First-principles data

r²SCAN predicts that HfNiRhPd intermetallic (space group Pmmm, orthorhombic) has a K0 of 206 GPa.

r2SCAN+U predicts that magnesium titanium oxide (MgTi₈O₁₆) (space group P1, triclinic) has an effective electron mass at 20° to the a direction of 4.3 m_e, an effective electron mass at 14° to the [11̄1̄] direction of 7.3 m_e and an electron effective mass at 24° from the normal to the ac plane of 9.0 m_e.

r2SCAN+rVV10 gives C₈H₁₂S₂ (space group Cmce, orthorhombic) an atomic volume of 9.0 Å3/atom. Experiment gives C8H12S2 (Cmce) a volume of 9.79 Å³/atom (293 K, diffraction).

r²SCAN predicts that TiFeCoGa intermetallic (space group F4̄3m, cubic) has an energy above the convex hull of 43 meV/atom, a cohesive energy Ec of 4.58 eV per atom and a crystallographic density Dx of 8.09 g/cm3.

r²SCAN predicts that scandium hafnium zirconium germanide (ScHfZr₄Ge₄) (space group P4/m, tetragonal) has a Sc 3d electron count per atom (filled states) of 1.8, a barycentre of the filled part of the Sc 3d band referenced to the Fermi energy of -1.38 eV, a Hf 5d electron count per atom (filled states) of 3.0, a barycentre of the filled part of the Hf 5d band referenced to the Fermi energy of -1.59 eV, a Zr 4d electron count per atom (filled states) of 3.1 and a barycentre of the filled part of the Zr 4d band referenced to the Fermi energy of -1.90 eV.

r2SCAN+U gives Tl2MgPu3O12 (space group P-1) a magnetization M of 0.11 μB per atom.

r2SCAN+rVV10 gives rubidium telluride (Rb₂Te₃) (space group Pnma, orthorhombic) a theoretical direct band gap of 1.15 eV and a theoretical Eg^SOC of 0.92 eV.

r²SCAN predicts that La₂Cu₂Zn intermetallic (space group Cmmm, orthorhombic) has a mean Bader atomic volume of lanthanum of 24.1 Å3, a mean Bader atomic volume of copper of 19.9 Å3 and a mean Bader atomic volume of zinc of 26.4 Å3.

r²SCAN predicts that TaGaAl₂ intermetallic (space group I4/mmm, tetragonal) has a formation enthalpy of -0.35 eV per atom.

r2SCAN+rVV10 predicts that thallium barium lead chloride (Tl₂BaPbCl₆) (space group P2₁/c, monoclinic) has a mean energy of the filled lead 6s states measured from the valence band edge of -5.66 eV, a Pb 6p electron count per atom (filled states) of 1.2, a Cl 3p electron count per atom (filled states) of 5.6 and a mean energy of the filled chlorine 3p states measured from the valence band edge of -1.61 eV.

r²SCAN predicts that scandium hafnium gold nitride (Sc₂HfAuN) (space group P4/mmm, tetragonal) has an interband part of Im ε(ω) at a photon energy of 0.5 eV of 33, an interband part of Im ε(ω) at a photon energy of 0.75 eV of 18, an interband part of Im ε(ω) at a photon energy of 1 eV of 16, an interband part of Im ε(ω) at a photon energy of 1.25 eV of 15, an interband part of Im ε(ω) at a photon energy of 1.5 eV of 15 and an interband part of Im ε(ω) at a photon energy of 2 eV of 13.

r²SCAN predicts that gallium aluminum oxide (GaAl₇O₁₂) (space group R3̄, rhombohedral) has a Ga-site Vzz of 2.49 ×10²¹ V/m², a η of the EFG at Ga of 0.00, a modulus of the gallium nuclear quadrupole coupling e²Qq/h of 10.3 MHz and a frequency of the uppermost Ga NQR line of 5.15 MHz.

r²SCAN predicts that Zr2V3Ge4 (space group Pnma) has a magnetization M of 0.09 μB per atom.

HSE06 gives K3Er2TmO6 (space group C2/m) (remark: 4f levels left out) a theoretical direct band gap of 5.70 eV.

r2SCAN+rVV10 shifted to the HSE06 gap predicts that potassium lithium lutetium arsenide (K₂LiLuAs₂) (space group Ibam, orthorhombic) has a static refractive index n(0) of 2.42, a high-frequency dielectric constant of 5.88, an index of refraction at 589 nm of 2.73, a long-wavelength refractive-index anisotropy of 0.177, a birefringence at 589 nm of 0.283 and a direct absorption edge (α = 1 μm⁻¹) of 2.66 eV.

r2SCAN+U predicts that CoTiF6 (space group R-3) has an atomic volume of 13.1 Å3/atom.

r²SCAN gives barium hexafluorozirconate (BaZrF₆) (space group R3̄m, rhombohedral) a Ba-site Vzz of 10.3 ×10²¹ V/m², a η of the EFG at Ba of 0.00, a modulus of the barium nuclear quadrupole coupling e²Qq/h of 58.8 MHz, a frequency of the uppermost Ba NQR line of 29.4 MHz, a Zr-site Vzz of -6.58 ×10²¹ V/m² and a η of the EFG at Zr of 0.00.

r2SCAN+SOC gives Rb2Mo3O10 (space group C2/c) an energy separation of the spin-split valence bands of 0.00 meV, a coefficient α of the SOC-induced valence-band spin splitting of 0.00 eV Å, a spin-orbit-induced spin splitting in the conduction band of 0.00 meV and a conduction-band spin-splitting constant α of 0.00 eV Å.

r²SCAN predicts that MgZr₁₂Al₃ intermetallic (space group P4/mmm, tetragonal) has a nearest-neighbour Zr–Al distance of 3.07 angstrom, a shortest Zr–Zr bond length of 3.09 angstrom and a nearest-neighbour Mg–Zr distance of 3.11 angstrom.

r²SCAN gives SrNi2In9 (space group P6/mmm) a 11 component of the elastic stiffness tensor in Voigt notation of 84.5 GPa, a 12 component of the elastic stiffness tensor in Voigt notation of 63.8 GPa, a 13 component of the elastic stiffness tensor in Voigt notation of 32.6 GPa, a 33 component of the elastic stiffness tensor in Voigt notation of 93.3 GPa and a 44 component of the elastic stiffness tensor in Voigt notation of 14.1 GPa.

r²SCAN gives vanadium monosulfide (VS) (space group P6₃/mmc, hexagonal) a hole effective mass mh* in the (001) plane of 3.1 m_e and a hole mass parallel to the c-axis of 5.9 m_e.

r²SCAN predicts that TiPd₆Ag intermetallic (space group P4/mmm, tetragonal) has a formation enthalpy of -0.37 eV per atom.

r2SCAN shifted to the HSE06 gap predicts that CdKAsF₆ (space group P312, trigonal) has a n(E ⊥ c) at 589 nm of 1.59 and a refractive index nc at 589 nm of 1.54.

r2SCAN+rVV10 predicts that Ba₃Bi₅ intermetallic (space group Fdd2, orthorhombic) has an atomic volume of 38.7 Å3/atom.